* HgZr4N3 (P63/mmc): DFT-r2SCAN atomic volume 15 Å^3/atom
* Tm2Ge2O7 (P41212): DFT-HSE06 atomic volume 13 Å^3/atom; vs expt.: volume = 12.78 Å³/atom (diffraction)
* Sc23TaTe12S24 (Pmm2): HSEsol atomic volume 24 Å^3/atom
* K2Sc6Te9 (P-62m): DFT-PBEsol atomic volume 30 Å^3/atom
* LiCd2AlTe4 (I-42m): r²SCAN+rVV10 atomic volume 32 Å^3/atom
* Ca2SnTe3 (P-3m1): r²SCAN+rVV10 atomic volume 32 Å^3/atom
* (AsH3)(H2S)3(As4S4)4 (P1): r²SCAN+rVV10 atomic volume 23 Å^3/atom
* K7NaSn8O12 (R32): DFT-HSE06 atomic volume 21 Å^3/atom
* ScTi5N4 (P-1): DFT-r2SCAN atomic volume 12 Å^3/atom
* La5Nd2O10 (R-3m): DFT-r2SCAN atomic volume 16 Å^3/atom
* CsRuIr2As3 (F222): DFT-r2SCAN atomic volume 26 Å^3/atom
* aluminum chromate (Al2Cr3O12) (P21/c): DFT-r2SCAN atomic volume 13 Å^3/atom
* Cu2CdSiSe2S2 (C2): DFT-r2SCAN atomic volume 21 Å^3/atom
* HfPd4PtPb2 (I4/mmm): DFT-r2SCAN atomic volume 20 Å^3/atom
* CsAgPH (Pnma): DFT-r2SCAN atomic volume 27 Å^3/atom
* Fe4Ni5Pt3 (Pmmm): DFT-r2SCAN atomic volume 12 Å^3/atom
* Hf2CN (R-3m): DFT-r2SCAN atomic volume 12 Å^3/atom
* Ag2HgSiO4 (Fmm2): DFT-r2SCAN atomic volume 14 Å^3/atom
* Y2Sc2O (P4/mmm): r²SCAN+rVV10 atomic volume 22 Å^3/atom
* K2SnSe2S (C2/m): r²SCAN+rVV10 atomic volume 32 Å^3/atom
* NbMoC (P3m1): DFT-r2SCAN atomic volume 13 Å^3/atom
* TaPt27Au17B6 (P3m1): DFT (LDA) atomic volume 15 Å^3/atom
* Zr3TaN4 (P4/mmm): DFT-PBEsol atomic volume 11 Å^3/atom
* antifluorite lithium sulfide (Fm-3m): DFT-r2SCAN atomic volume 15 Å^3/atom; vs expt.: volume = 15.62 Å³/atom (diffraction)